Calculated properties

Q: What does PBE+U give for BaSrMnO4 (#33)?
A: The largest spin moment on one atom is 2.900 μB.

Task: estimate the LDA result for MoSSe (P-6m2) (-1% biaxial strain in the (0001) plane).
Answer: volume 18 Å³/atom

Task: estimate the PBE+D3(BJ) result for CuGaS2 (copper gallium sulfide) (#187).
Answer: density 4.080 g/cm³, mean distance to the nearest neighbour 2.258 Å, lattice constant a 3.694 Å, lattice constant c 13.60 Å and mean distance from the Cu site to its 4 nearest neighbours 2.272 Å
Measurements on CuGaS2 (chalcopyrite, I-42d) find a density of 4.35 g/cm³.

Q: What does rSCAN give for TiMo2ReS8 (#44)?
A: The density of states within about 0.4 eV of the Fermi level is 0.167 states/eV per atom.

Task: estimate the PBE+U result for Rb4Mg3MnF12 (R-3m).
Answer: largest spin moment on one atom 4.680 μB

Q: What does PBEsol give for InAlN2 (#33)?
A: The energy relative to the Cm structure is -77.94 meV/atom.

Q: What does PBEsol give for Mg2Ni3P (#166) (uniaxial strain ε = +1% along [0001])?
A: The calculated band gap is 0.0 eV.

Task: estimate the GFN1-xTB (tight binding) result for Al5P4Sb (#82) (remark: without LO-TO splitting).
Answer: highest zone-center phonon 414 cm-1

Q: What does PBE give for InAlSb2 (Cm)?
A: The density is 6.197 g/cm³, the mean distance to the nearest neighbour is 2.856 Å, the lattice constant a is 6.423 Å, the lattice constant b is 5.737 Å, the lattice constant c is 6.387 Å and the β of the conventional cell is 118.7 °.

Task: estimate the AM05 result for 2H-AuAlO2 (P63/mmc) (remark: doubtful: it includes the strain energy of another functional's geometry).
Answer: formation energy -1.9 eV/atom

Q: What does r2SCAN+D3(BJ) give for Mg3Sb2 (P-3m1)?
A: The shear modulus (Hill average) is 21.35 GPa, the Young's modulus (Hill average) is 55.86 GPa, the elastic constant C11 is 85.37 GPa, the elastic constant C12 is 41.88 GPa and the elastic constant C13 is 23.19 GPa.
Measurements on Mg3Sb2 (P-3m1) find a shear modulus of 15.7 GPa (resonant ultrasound spectroscopy) and a Young's modulus of 41 GPa (approximate value).

Task: estimate the RPBE result for Ba2LaNbO6 (#12) (+1% isotropic strain within the (001) plane).
Answer: hole mass (harmonic mean over directions) 1.786 m_e

Q: What does PET-MAD-S 1.6+D3(BJ) (machine-learned potential) give for 2H-tungsten diselenide (-2.25% isotropic strain within the (0001) plane)?
A: The volume is 20 Å³/atom.
Experiment gives unstrained WSe2 (P63/mmc) a volume of 20.15 Å³/atom (diffraction).

Task: estimate the PET-MAD-S 1.6 (machine-learned potential) result for ZnSnPAs (#24) (-1% isotropic strain within the (001) plane).
Answer: volume 24 Å³/atom

Task: estimate the PBE result for Ag2O3 (silver(III) oxide) (#43) ([001] axis strained by +2.4%, remaining dimensions unchanged).
Answer: mean distance to the nearest neighbour 2.005 Å, shortest distance from Ag to its first shell of neighbours 1.982 Å and longest distance from Ag to its first shell of neighbours 2.081 Å

Q: What does LDA give for Au2CoIn (#156)?
A: The magnetic moment is 0.4 μB/atom.

Task: estimate the PET-OMAD-S (machine-learned potential) result for α-tungsten monoboride (#141) (uniaxial strain ε = -1.5% along [001]).
Answer: energy relative to the unstrained cell 2.883 meV/atom and uniaxial stress, positive in tension -6.152 GPa

Q: What does revPBE+D3(BJ) give for BiSb3Se2Te3S (#8) (+3.6% shear deformation between [010] and [100])?
A: The energy relative to the unstrained cell is 4.087 meV/atom and the shear stress is 1.263 GPa.

Task: estimate the PBEsol result for Li3Fe3TeO8 (R-3m) (+1.6% uniaxial strain along [0001], other dimensions held).
Answer: largest spin moment on one atom 3.744 μB, energy relative to the unstrained cell 0.824 meV/atom and uniaxial stress, positive in tension 2.076 GPa

Q: What does PBEsol give for HgGaTe2 (#166) (remark: without LO-TO splitting)?
A: The highest zone-center phonon is 146 cm-1.

Task: estimate the PBE result for TiWCN (R3m).
Answer: density of states within about 0.2 eV of the Fermi level 0.336 states/eV per atom and mean Fermi velocity 6.120 10⁵ m/s

Task: estimate the MACE-MPA-0 (machine-learned potential) result for NiAs-type PtSb (P63/mmc).
Answer: shear modulus (Hill average) 30.92 GPa, Young's modulus (Hill average) 85.44 GPa, elastic constant C11 159.8 GPa, elastic constant C12 104.9 GPa, elastic constant C13 83.46 GPa and elastic constant C33 224.3 GPa

Task: estimate the optB88-vdW result for Hg3STe2 (#164).
Answer: density of states within about 0.2 eV of the Fermi level 0.492 states/eV per atom

Task: estimate the MEAM (force field) result for MnCo7 (#123) (+2.4% biaxial strain parallel to (001), zero out-of-plane strain).
Answer: energy relative to the unstrained cell 15.85 meV/atom and mean in-plane stress, positive in tension 9.004 GPa

Task: estimate the PBE result for In4N3Sb (#156).
Answer: density of states within about 0.2 eV of the Fermi level 0.205 states/eV per atom

Task: estimate the SevenNet-0 (machine-learned potential) result for KMnH3 (#221).
Answer: formation energy 0.0 eV/atom

Task: estimate the HSE03 result for Mn3BN3 (#123).
Answer: largest spin moment on one atom 3.530 μB

Q: What does r2SCAN+rVV10 give for CeAl4 (#139)?
A: The largest spin moment on one atom is 0.886 μB.

Q: What does PBEsol give for Ni3Fe (#166) (uniaxial strain ε = -1% along [11-20])?
A: The magnetic moment is 1.1 μB/atom.
When unstrained Ni3Fe (Cu3Au type, Pm-3m) is measured, the saturation moment per atom is 1.2 μB (0 K, ordered state).

Q: What does PET-OMAD-S (machine-learned potential) give for TiNbAlC (P-6m2) (remark: without LO-TO splitting)?
A: The highest zone-center phonon is 659 cm-1.

Task: estimate the MACE-MPA-0 (machine-learned potential) result for double perovskite Ba2CoWO6.
Answer: bulk modulus 116 GPa

Task: estimate the PBE result for CoPtGeSi (#6) (+0.75% isotropic strain within the (001) plane).
Answer: lattice constant a 5.407 Å, lattice constant b 3.555 Å, lattice constant c 6.017 Å, density 10.19 g/cm³, mean distance to the nearest neighbour 2.388 Å and shortest distance from Ge to its first shell of neighbours 2.387 Å